## Cd4HfSnO8 [P2/m]
SCAN results
remark: doubtful: it includes the strain energy of another functional's geometry
ΔEf: -1.97 eV per atom

## Mo2TlScO8 [P-3m1, trigonal], under uniaxial strain of -1.2% in the [0001] direction
PBEsol results
unit-cell parameter a: 5.821 Å
lattice parameter c: 7.258 Å
D_calc: 4.438 g cm⁻³
mean NN distance: 1.883 Å
shortest center-to-vertex distance in the Mo coordination polyhedron: 1.725 Å
first-shell Mo bond distance (max.): 1.783 Å

## L10 CuAu [P4/mmm, tetragonal], ε_biax = +2% in the (001) plane
PBEsol results
lowest Γ-point phonon frequency excluding acoustic modes (imaginary reported as negative): 169.7 cm^-1

## Al2YLaO6 [R32, rhombohedral]
MACE-MPA-0 (machine-learned potential) results
remark: without LO-TO splitting
highest optical phonon frequency at Γ: 730 cm^-1

## trigonal BaSi2 [P-3m1, trigonal]
PBEsol results
V/N: 24.6 Å³ per atom
lab value: volume = 25.20 Å³/atom (diffraction)

## RuTaO4 [Cmmm]
PBEsol results
D(E) averaged from about 0.2 eV below to about 0.2 eV above EF: 0.655 states/eV per atom

## LiF
r²SCAN results
D_calc: 2.735 g cm⁻³
mean NN distance: 1.989 Å
unit-cell parameter a: 3.979 Å
⟨dNN⟩ (F site, 6-fold coordination): 1.989 Å
lab value: density = 2.64 g/cm³ (NaCl type), a = 4.02 Å (sodium chloride structure, 298 K)

## Al5CuW2 [P4/mmm, tetragonal], under uniaxial strain of -0.8% in the [100] direction
r²SCAN results
lattice parameter c: 8.187 Å
D_calc: 8.152 g cm⁻³
mean NN distance: 2.654 Å
shortest center-to-vertex distance in the Cu coordination polyhedron: 2.654 Å
first-shell Cu bond distance (max.): 2.720 Å
average transverse strain: 0.258 %

## MgCaSi [Pnma, orthorhombic]
HSE06 results
theoretical E_gap: 0.27 eV
lab value: band gap = 0.26 eV (photoemission)

## In7P5As2 [R3m]
PBE results
V/N: 27.3 Å³ per atom

## ordered Mg0.5Zn0.5S0.5Se0.5 [P3m1, trigonal]
MACE-MPA-0 (machine-learned potential) results
lowest Γ-point phonon frequency excluding acoustic modes (imaginary reported as negative): 62.34 cm^-1

## ordered Ta0.5Nb0.5N [C2/m, monoclinic], [001], [010] shear strain component = +4.5%
r²SCAN results
D(E) averaged from about 0.2 eV below to about 0.2 eV above EF: 0.306 states/eV per atom
ΔE vs. the undeformed cell: 10.88 meV per atom
shearing stress: 7.111 GPa